Simulation summary

r2SCANh gives cubic SrTiO3 (Pm-3m) (+0.5% biaxial strain in the (001) plane) a calculated smallest direct gap of 3.283 eV. In the lab, unstrained SrTiO3 (perovskite, Pm-3m) shows a smallest direct gap of 3.75 eV (ellipsometry).
HSE06@PBE gives InGaP2 (Pmn21) a calculated smallest direct gap of 1.543 eV. Experimentally, Ga0.5In0.5P (alloy, F-43m) has a band gap of 1.9 eV (298 K, direct, random alloy (disordered Ga/In)).
PBEsol gives LaScTa2O8 (Cm) (-1.5% uniaxial strain along [001]) a calculated smallest direct gap of 3.670 eV.
RPBE predicts that CaCdZnO3 (P3m1) (-1.5% biaxial strain in the (0001) plane) has a calculated smallest direct gap of 0.762 eV.
PBEsol predicts that Sc3GaN4 (Cmmm) has a calculated smallest direct gap of 0.387 eV.
SCAN predicts that KI (Fm-3m) (at 6 GPa) has a calculated smallest direct gap of 5.321 eV. Experimentally, KI (Fm-3m) at ambient pressure has an optical gap of 5.8 eV (lowest absorption peak).
HSE06 predicts that ZnCdIn4O8 (F-43m) has a calculated smallest direct gap of 2.732 eV.
HSE06@PBE predicts that MgGeO2 (C2/m) (at 5 GPa) has a calculated smallest direct gap of 3.876 eV.
GW (G₀W₀@PBE) gives Hf2ZrSSe5 (P3m1) a calculated smallest direct gap of 1.764 eV.
LDA predicts that W3MoS8 (Pmm2) has a calculated smallest direct gap of 1.355 eV. When Mo0.25W0.75S2 (alloy, P63/mmc) is measured, the optical gap is 1.9 eV (1 layer, reflectance contrast at room temperature).
B3LYP predicts that HfTiO4 (P-421m) (-0.5% uniaxial strain along [100]) has a calculated smallest direct gap of 4.199 eV.
GW (G₀W₀@PBE) predicts that cubic CsPbBr3 (Pm-3m) (+0.75% biaxial strain in the (001) plane) has a calculated smallest direct gap of 2.239 eV.
GW (G₀W₀@PBE) gives zinc-blende GaN (+1.6% uniaxial strain along [001]) a calculated smallest direct gap of 2.339 eV. When unstrained GaN (cubic, F-43m) is measured, the band gap is 3.3 eV.
r2SCAN gives K2BiSbTe4 (P-1) (on the lattice of Tl2BiSbTe4) a calculated smallest direct gap of 1.477 eV.
HSE06 predicts that alpha-GeTe (R3m) (-1.6% biaxial strain in the (0001) plane) has a calculated smallest direct gap of 0.673 eV.
WC predicts that SnGeO4 (Cmmm) has a calculated smallest direct gap of 0.548 eV.
HSE06 predicts that HfSi2O6 (C222) has a calculated smallest direct gap of 6.836 eV.
r2SCAN predicts that W2SSe3 (P3m1) (-1.5% uniaxial strain along [1-100]) has a calculated smallest direct gap of 1.505 eV.
r2SCAN0 gives Ge7Si (P3m1) (-2.25% uniaxial strain along [11-20], other dimensions held) a calculated smallest direct gap of 1.645 eV.
optB86b-vdW predicts that an isolated sheet of Hf3S5Se has a calculated smallest direct gap of 1.209 eV.
HSE06 predicts that LaAgOS (I-4m2) has a calculated smallest direct gap of 2.620 eV.
HSE06@PBE predicts that Ga4TeSe2S (P3m1) has a calculated smallest direct gap of 1.208 eV.
HSE06 gives Ge3HfSn2O9 (P4mm) a calculated smallest direct gap of 3.545 eV.
HSE06@PBE gives PbFCl-type BaFCl (+2.4% biaxial strain in the (001) plane) a calculated smallest direct gap of 6.966 eV.
PBE0@PBE predicts that InGaAl5As7 (Cm) has a calculated smallest direct gap of 2.396 eV.
LDA predicts that Ga3AlPAs3 (Cm) (+2.4% biaxial strain in the (010) plane) has a calculated smallest direct gap of 0.384 eV.
HSE06@PBE gives CdMgC2S6 (R-3) (+1% biaxial strain in the (0001) plane, other dimensions held) a calculated smallest direct gap of 2.263 eV.
PBE0@PBE predicts that GeSi5 (I-4m2) (at 2 GPa) has a calculated smallest direct gap of 1.722 eV.
HSE06@PBE predicts that CsPt2Se3 (R-3m) (at 4 GPa) has a calculated smallest direct gap of 1.594 eV.
TPSS predicts that Ca2ZrPbO6 (P4/mmm) has a calculated smallest direct gap of 1.520 eV.
optB88-vdW predicts that Y2HfTiO7 (Cm) (at 10 GPa) has a calculated smallest direct gap of 2.981 eV.
GW (G₀W₀@PBE) gives tetragonal PbTiO3 (P4mm) (-0.75% biaxial strain in the (100) plane) a calculated smallest direct gap of 3.894 eV.